{"compound": "ordered Hf0.5Zr0.5N", "space_group": "P4/mmm", "system": "(001) biaxial strain, ε_∥ = -0.8%", "method": "PBEsol", "cell length a [Å]": 3.173, "unit cell dimension c [Å]": 4.535}
{"compound": "ordered Ta0.5Nb0.5C", "space_group": "P-3m1", "system": "niobium-site hafnium, 1 in every 8 substituted", "method": "PBE", "cell length a [Å]": 3.716, "unit cell dimension c [Å]": 8.888, "mean distance between the dopant and its 5 nearest neighbours [Å]": 2.221, "relative change in volume per atom [%]": 0.665}
{"compound": "Al2O3", "space_group": "R-3", "system": "aluminum-site zinc (site 1 of 3), 1 in every 16 substituted", "method": "LDA", "cell length a [Å]": 4.806, "unit cell dimension c [Å]": 13.38, "mean distance between the dopant and its 6 nearest neighbours [Å]": 2.003, "relative change in volume per atom [%]": 1.448}
{"compound": "Hf2CuAl3", "space_group": "R-3m", "method": "PBE", "cell length a [Å]": 5.274, "unit cell dimension c [Å]": 12.46}
{"compound": "ZrTi2PdSi4", "space_group": "Pm", "system": "Co substituting for Pd, 1 in 4", "method": "PBE", "cell length a [Å]": 5.115, "unit-cell edge length b [Å]": 3.739, "unit cell dimension c [Å]": 6.487, "mean distance between the dopant and its 7 nearest neighbours [Å]": 2.468, "relative change in volume per atom [%]": -1.701}
{"compound": "Sn2GeSi", "space_group": "P3m1", "system": "P substituting for Si (next to 4 Sn), 1 in 8", "method": "r2SCAN", "cell length a [Å]": 4.285, "unit cell dimension c [Å]": 14.12, "mean distance between the dopant and its 4 nearest neighbours [Å]": 2.639, "relative change in volume per atom [%]": 0.261}
{"compound": "ZnGeN2", "space_group": "R3m", "system": "Ga substituting for Zn, 1 in 7", "method": "PBEsol", "cell length a [Å]": 3.209, "unit cell dimension c [Å]": 15.65, "mean distance between the dopant and its 4 nearest neighbours [Å]": 1.936, "relative change in volume per atom [%]": 0.931}
{"compound": "TiHfCN", "space_group": "R3m", "method": "PBEsol", "cell length a [Å]": 3.126, "unit cell dimension c [Å]": 15.24, "ρ [g/cm³]": 9.745, "average nearest-neighbor distance ⟨d_NN⟩ [Å]": 2.186, "shortest interatomic distance [Å]": 2.159}
{"compound": "Hf3S4Se2", "system": "two-dimensional crystal", "method": "PBEsol", "cell length a [Å]": 3.637, "unit-cell edge length b [Å]": 18.87, "thickness t measured between outermost atomic centres [Å]": 3.232}
{"compound": "Ti3Si3N8", "space_group": "P-6", "system": "silicon-site boron, 1 in every 9 substituted", "method": "PBE", "cell length a [Å]": 8.039, "unit cell dimension c [Å]": 3.032, "mean distance between the dopant and its 4 nearest neighbours [Å]": 1.632, "relative change in volume per atom [%]": -1.598}
{"compound": "Cu2ScAlO4", "space_group": "P2/m", "system": "copper-site cadmium (4-fold site), 25% Cd doping", "method": "PBEsol", "cell length a [Å]": 5.270, "unit-cell edge length b [Å]": 3.012, "unit cell dimension c [Å]": 6.171, "mean distance between the dopant and its 2 nearest neighbours [Å]": 2.114, "relative change in volume per atom [%]": 3.563}
{"compound": "TiMoN2", "space_group": "P-6m2", "method": "PBE", "cell length a [Å]": 2.866, "unit cell dimension c [Å]": 5.578, "ρ [g/cm³]": 7.191, "average nearest-neighbor distance ⟨d_NN⟩ [Å]": 2.154, "shortest interatomic distance [Å]": 2.144}
{"compound": "YScInN3", "space_group": "Imm2", "method": "PBEsol", "cell length a [Å]": 3.310, "unit-cell edge length b [Å]": 4.694, "unit cell dimension c [Å]": 9.823, "ρ [g/cm³]": 6.325, "average nearest-neighbor distance ⟨d_NN⟩ [Å]": 2.286, "shortest interatomic distance [Å]": 2.245}
{"compound": "Pb3ZrTi2O9", "space_group": "Pm", "system": "lead-site strontium (8-fold site), 1 in every 6 substituted", "method": "PBEsol", "cell length a [Å]": 5.793, "unit-cell edge length b [Å]": 3.961, "unit cell dimension c [Å]": 8.902, "mean distance between the dopant and its 8 nearest neighbours [Å]": 2.668, "relative change in volume per atom [%]": -0.956}
{"compound": "NbGe3", "space_group": "Pm-3n", "method": "r2SCAN", "cell length a [Å]": 5.137}
{"compound": "In2Ga2P3As", "space_group": "R3m", "system": "gallium-site germanium (site 2 of 2), 1 in every 8 substituted", "method": "r2SCAN", "cell length a [Å]": 4.071, "unit cell dimension c [Å]": 39.74, "mean distance between the dopant and its 4 nearest neighbours [Å]": 2.450, "relative change in volume per atom [%]": 0.796}
{"compound": "NiCu2", "space_group": "Immm", "method": "PBEsol", "cell length a [Å]": 2.492, "unit-cell edge length b [Å]": 3.525, "unit cell dimension c [Å]": 7.483, "ρ [g/cm³]": 9.386, "average nearest-neighbor distance ⟨d_NN⟩ [Å]": 2.481, "shortest interatomic distance [Å]": 2.477}
{"compound": "Mn3Ge", "space_group": "Pm-3m", "method": "PBEsol", "cell length a [Å]": 3.594}
{"compound": "Bi2OS2", "system": "bismuth-site silicon (4-fold site) in a sheet, 1 in every 8 substituted", "method": "PBEsol", "cell length a [Å]": 3.963, "thickness t measured between outermost atomic centres [Å]": 10.75, "mean distance between the dopant and its 4 nearest neighbours [Å]": 1.723, "per-atom area change ΔA/A_0 [%]": 2.438}
{"compound": "Ca3GeO", "space_group": "Imma", "method": "PBEsol", "cell length a [Å]": 6.608, "unit-cell edge length b [Å]": 9.348, "unit cell dimension c [Å]": 6.635, "experimental value": "a = 6.69, b = 9.45, c = 6.69 Å (powder X-ray diffraction, on the paper's own axes)"}
{"compound": "TaMoS3Se", "space_group": "P3m1", "system": "In substituting for Ta, 1 in 4", "method": "r2SCAN+D3(BJ)", "cell length a [Å]": 3.317, "unit cell dimension c [Å]": 12.43, "mean distance between the dopant and its 6 nearest neighbours [Å]": 2.576, "relative change in volume per atom [%]": 2.413}
{"compound": "WTiSi2", "space_group": "Imm2", "method": "PBE", "cell length a [Å]": 3.119, "unit-cell edge length b [Å]": 7.869, "unit cell dimension c [Å]": 4.833}
{"compound": "ordered Ta0.5Nb0.5P", "space_group": "Pmm2", "method": "r2SCAN", "cell length a [Å]": 3.330, "unit-cell edge length b [Å]": 3.330, "unit cell dimension c [Å]": 11.43, "ρ [g/cm³]": 8.802, "average nearest-neighbor distance ⟨d_NN⟩ [Å]": 2.531, "shortest interatomic distance [Å]": 2.527}
{"compound": "SiC", "space_group": "Ama2", "method": "PBEsol", "cell length a [Å]": 2.876, "unit-cell edge length b [Å]": 9.089, "unit cell dimension c [Å]": 6.800, "ρ [g/cm³]": 2.996, "average nearest-neighbor distance ⟨d_NN⟩ [Å]": 1.708, "shortest interatomic distance [Å]": 1.535, "experimental value": "SiC (α (mainly 6H), P63mc): density = 3216 kg/m³ (ceramic, hot-pressed, Al-based sintering aid)"}